{"compound": "Mg2GeO4", "space_group": "Fd-3m", "system": "Mg vacancy", "method": "the study of a defect (r2SCAN, against HSE06's band edges, with one trapped carrier's self-interaction removed)", "defect's formation energy in mid-gap, under the growth that favours it [eV]": 2.86}
{"compound": "Ga₂Te₅", "space_group": "C2/m", "method": "HSE06", "calculated least direct gap [eV]": 1.22, "calculated band gap with spin-orbit coupling [eV]": 0.79, "experiment": "Ga2Te5 (I4/m): smallest direct gap 1.36 eV (film, optical absorption corrected for scattering)"}
{"compound": "Ni₂Fe₃N", "space_group": "P4₁32", "system": "(110) face", "method": "r2SCAN", "remark": "on the N side of (110), next to Fe", "energy of H2's fragments side by side in r2SCAN [eV]": 0.02}
{"compound": "CuGdEuO₄", "space_group": "I4mm", "method": "r2SCAN+U+rVV10", "shear modulus [GPa]": 73, "Young's modulus [GPa]": 191}
{"compound": "InAuPr", "space_group": "P6̄2m", "method": "r2SCAN", "shear modulus [GPa]": 31, "Young's modulus [GPa]": 83}
{"compound": "SnAl₂La₂", "space_group": "Cmcm", "method": "r2SCAN", "remark": "the magnetic order is undecided", "net moment [μB/atom]": 0.00}
{"compound": "Al₈Ga₇CuSb₁₆", "space_group": "P1", "method": "HSEsol", "calculated band gap [eV]": 0.00}
{"compound": "GaSiO₃", "space_group": "P3̄1m", "method": "r2SCAN", "electronic permittivity by r2SCAN": 3.29}
{"compound": "V₃AlO₉", "space_group": "C2/c", "method": "r2SCAN+U", "energy of formation [eV/atom]": -2.52}
{"compound": "TlHo₃N", "space_group": "Pm3̄m", "system": "(211) face", "method": "r2SCAN", "work function [eV]": 2.95}
{"compound": "orthorhombic NbCaO₃", "system": "(001) face", "method": "PBEsol", "surface energy [J/m2]": 1.29}
{"compound": "PrCsO₂", "space_group": "P6₃/mmc", "method": "the study of doping limits (r2SCAN, against HSE06's band edges)", "n-type doping limit below the conduction-band bottom [eV]": 0.45, "p-type doping limit above the valence-band top [eV]": 0.74, "lower doping limit [eV]": 0.45}
{"compound": "ordered BeSn₀.₅Ge₀.₅P₂", "space_group": "I4̄", "system": "(121) face", "method": "r2SCAN", "surface energy [J/m2]": 1.11}
{"compound": "AgScPo₂", "space_group": "P3̄m1", "method": "HSE06", "calculated least direct gap [eV]": 1.25, "calculated band gap with spin-orbit coupling [eV]": 0.00}
{"compound": "PbGa₈Pd₁₆Zr₇", "space_group": "Fm3̄m", "method": "r2SCAN", "net moment [μB/atom]": 0.00}
{"compound": "SnBeAg₂Te₄", "space_group": "I4̄2m", "system": "C at an interstitial site", "method": "r2SCAN+rVV10", "binding energy of one added C atom [eV]": -3.69, "volume that one added C atom takes up [Å³]": 6.5, "change of the cell's net moment with one C atom added [μB]": 0.00}
{"compound": "Mn₂CaF₆", "space_group": "P3̄1m", "method": "r2SCAN+rVV10", "density [g/cm³]": 3.56, "energy above competing phases [meV/atom]": 47, "cohesive energy [eV/atom]": 4.93}
{"compound": "Nb₅₄O", "space_group": "P4̄m2", "system": "spin-restricted", "method": "r2SCAN", "density [g/cm³]": 8.49, "cohesive energy [eV/atom]": 6.43, "states at Fermi level [per eV per atom]": 1.315}
{"compound": "η-Hf₃N₂", "system": "(011̄5) face", "method": "r2SCAN", "work function [eV]": 3.27}
{"compound": "LaPdCuGa2", "space_group": "P4/nmm", "method": "PBEsol", "energy of formation [eV/atom]": -0.64}
{"compound": "In2SeS2", "space_group": "I41md", "method": "r2SCAN", "net moment [μB/atom]": 0.00}
{"compound": "gamma-PbCsI₃", "method": "r2SCAN", "energy of formation [eV/atom]": -1.21, "experiment": "formation enthalpy -538.9 kJ/mol (solution calorimetry in DMSO)"}
{"compound": "Sc₄BSe₃", "space_group": "Cmmm", "method": "r2SCAN", "density [g/cm³]": 4.63, "energy above competing phases [meV/atom]": 32, "cohesive energy [eV/atom]": 5.30, "states at Fermi level [per eV per atom]": 0.28}
{"compound": "cubic SnBaO₃", "space_group": "Pm3̄m", "method": "PBE0", "energy of formation [eV/atom]": -2.28}
{"compound": "monoclinic La₂SiO₅", "method": "r2SCAN", "elongation of the equilibrium shape": 1.103, "flatness of the equilibrium shape": 1.12, "share of the equilibrium shape on its main form of face [%]": 25, "mean surface energy of the equilibrium shape [J/m²]": 0.91, "formation energy of a 5 nm particle [eV per atom]": -3.494, "sphericity of the equilibrium shape": 0.91}
{"compound": "SnAu₂Se₃", "space_group": "Cc", "method": "r2SCAN+rVV10", "energy of formation [eV/atom]": -0.13}
{"compound": "scheelite ThGeO₄", "method": "HSE06 (on a learned potential's structures, which DFT didn't relax again where its forces were small, with any size correction from that potential's own relaxations, and in HSE06's lattice)", "migration barrier for interstitial Cu along the easiest path, by HSE06 [eV]": 1.06}
{"compound": "WRbCl₆", "space_group": "C2/c", "method": "r2SCAN", "bulk modulus [GPa]": 11}
{"compound": "PrCsSe₂", "space_group": "R3̄m", "system": "H at an interstitial site", "method": "the study of a defect in HSE06 (with r2SCAN+rVV10's lattice and size correction)", "remark": "4f levels left out", "defect's acceptor level by HSE06, above the valence-band top [eV]": 1.65, "defect's deepest level by HSE06, from the nearer band edge [eV]": 0.97, "interstitial hydrogen's donor level below the conduction-band bottom, by HSE06 [eV]": 0.97, "formation energy of interstitial H⁺ at the valence-band top, from H2 gas, by HSE06 [eV]": 0.31}
{"compound": "Fe₅SiB₂", "space_group": "I4/mcm", "method": "r2SCAN", "largest atomic moment [μB]": 2.57, "magnetisation [T]": 1.67, "size of the spin polarisation at Fermi level [%]": 38, "lead of parallel spins over the best other order [meV per magnetic atom]": 32, "experiment": "saturation moment per atom 1.169 μB (tetragonal Cr5B3-type, powder, 10 K, M(H) magnetisation)"}
{"compound": "CdTl₂GeTe₄", "space_group": "I4̄2m", "method": "HSEsol", "net moment [μB/atom]": 0.00}
{"compound": "HgAg₂GeTe₂S₂", "space_group": "C2", "method": "r2SCAN+rVV10", "volume [Å³/atom]": 26.9}